[SevenNet-l3i5+D3(BJ) (machine-learned potential)] AlInPAs (Cc): formation energy per atom = -0.4 eV atom⁻¹
[PET-MAD-S 1.6+D3(BJ) (machine-learned potential)] Sb₈Te₅S₇ (Pm): formation energy per atom = -0.2 eV atom⁻¹
[DFT-PBE] Ag₂S (Cmcm), (010) surface, 3.7 Å thick: ionization potential = 5.8 eV
[DFT-PBEsol] VTaO₅ (Pmc2₁): mean atomic volume = 12 Å^3/atom [measured: VTaO5 (Pnma): volume = 16.19 Å³/atom (diffraction)]